According to PET-OMAD-S (machine-learned potential), ScPb$_3$S$_4$ (Pm$\bar{3}$m) has a ΔH$_f$ of -0.8 eV per atom.

According to SevenNet-l3i5 (machine-learned potential), CaGaN (P4/nmm) has a volume per atom of 16 Å^3/atom. In experiments on CaGaN (P4/nmm), the volume is 16.05 Å³/atom (diffraction).

According to PW91, NbRh3 (Pm-3m) has a volume per atom of 15 Å^3/atom. In the lab, it shows a volume of 14.43 Å³/atom (diffraction).

At the DFT (PBEsol) level, tetragonal diplatinum silicide (under an applied pressure of 6 GPa) shows a phonon-limited basal-plane resistivity at 300 K of 4.406 μΩ-cm, a phonon-induced electrical resistivity in the c direction at 300 K of 3.298 μΩ-cm, an e-ph coupling constant of 0.262 and an electron mean free path λ (300 K) of 38.59 nm. In experiments on Pt2Si (I4/mmm), the resistivity is 35.2 μΩ cm (film, 295 K, four-point probe).